[LDA] CdNiTiTe4, neutral Cd-on-Te antisite (next to 3 Ni and 3 Ti) in a sheet, 28-atom cell: DOS near EF (about ±0.4 eV) = 0.836 states/eV per atom
[r2SCAN] ZnMnS2 (P3m1, trigonal), (11-20) slab, 7.7 Å film (remark: not the ground state): surface energy = 0.51 J m-2
[PBE] BiLi2SbO6 (R3, rhombohedral) (remark: doubtful): directional harmonic mean hole mass ⟨1/mh*⟩⁻¹ = 3.554 m₀
[RPBE] Ni4Ti4Si3Ge (Pm, monoclinic) (remark: doubtful: it includes the strain energy of another functional's geometry): formation energy per atom = -0.77 eV per atom
[r2SCAN] FeB-type TiSi (Pnma, orthorhombic), (001) slab, 14.9 Å film: DOS near EF (about ±0.2 eV) = 0.635 states/eV per atom
[r2SCAN] In2ScYN4 (R-3m, rhombohedral), magnesium substituting for scandium, 1 in 4: lattice constant a = 3.337 Å, lattice parameter c = 31.76 Å, mean distance between the dopant and its 6 nearest neighbours = 2.311 Å, relative variation of the volume per atom = -0.194 %
[HSE06] ZrTiS3Se (P3m1, trigonal): computed widest gap in the density of states around EF = 0.451 eV, computed HOMO-LUMO gap = 0.451 eV
[r2SCAN+D3(BJ)] CuP2 (P2_1/c, monoclinic), (110) slab, 7.1 Å film (remark: doubtful: it includes the strain energy of another functional's geometry): surface energy = 1.06 J m-2
[PBE] WGeSi (I4mm, tetragonal), (110) slab, 4.6 Å film: work function Φ = 4.47 eV
[PBE+D3(BJ)] Bi2SnZn (R3m, rhombohedral), (11-20) slab, 9.2 Å film (remark: doubtful): DOS near EF (about ±0.2 eV) = 0.162 states/eV per atom
[vdW-DF-C09] NiCoAs2 (P-3m1, trigonal) (remark: doubtful: it includes the strain energy of another functional's geometry): formation energy per atom = -0.21 eV per atom
[PBE] Co3Mn (Pmmm, orthorhombic), (110) slab, 4.0 Å film (remark: doubtful: the cells may differ in a second way, such as a distortion that only some of them made, so their differences needn't come from the stated change): DOS near EF (about ±0.2 eV) = 1.054 states/eV per atom, degree of spin polarisation around EF = -67.80 %, maximum local spin moment = 3.694 μB
[PBE] FeLiP (P4/nmm, tetragonal): lattice constant a = 3.699 Å, lattice parameter c = 5.895 Å; vs measured: a = 3.692, c = 6.031 Å (powder X-ray diffraction)
[rev-vdW-DF2] Ga3InS4 (P3m1, trigonal), iodine substituting for sulfur (site 3 of 4), 1 in 16 (remark: doubtful): substitution energy = 1.39 eV
[AM05] Ga3AlP2As2 (Pm, monoclinic) (remark: doubtful: it includes the strain energy of another functional's geometry): alloy formation enthalpy from the Pmn21 parent compounds Al2PAs and Ga2PAs = -0.485 meV/atom
[SevenNet-l3i5 (machine-learned potential)] NiCo5Ru (Cm, monoclinic): frequency of the lowest Γ-point optical mode (negative values denote imaginary frequencies) = 104.0 cm⁻¹